PBEsol run on HfTi4N (No. 15) finished: V/N = 15.4 A^3/atom
r2SCAN run on Mg2Ir2Ga3 (No. 12), biaxial ε∥ = -2.4%, (001) plane finished: V/N = 16.5 A^3/atom
N12 run on MgSn3N4 (No. 139) finished: V/N = 12.5 A^3/atom
rVV10 run on C2N4O4S3 (No. 15), biaxial ε∥ = -1%, (001) plane finished: V/N = 14.6 A^3/atom; vs lab value: unstrained C2N4O4S3 (C2/c): volume = 15.61 Å³/atom (293 K, diffraction)
PBEsol run on Fe6BSi2 (No. 189), biaxial ε∥ = +1.5%, (0001) plane finished: V/N = 10.5 A^3/atom
r2SCAN+rVV10 run on TaReTe4 (No. 59) finished: V/N = 26.2 A^3/atom
PBEsol run on TiTa6Nb2 (No. 164) finished: V/N = 17.5 A^3/atom
MACE-MPA-0 (machine-learned potential) run on Co2PtPd8 (No. 12) finished: V/N = 14.7 A^3/atom
MACE-MPA-0 (machine-learned potential) run on KRuO3 (No. 148) finished: V/N = 15.5 A^3/atom
rVV10 run on Kr (No. 225), under 6 GPa finished: V/N = 29.9 A^3/atom
PET-OMAD-S (machine-learned potential) run on Zn2Sn4Se5Te (P3m1) finished: V/N = 24.3 A^3/atom
rev-vdW-DF2 run on MoTa2Se3Te3 (No. 156) finished: V/N = 23.9 A^3/atom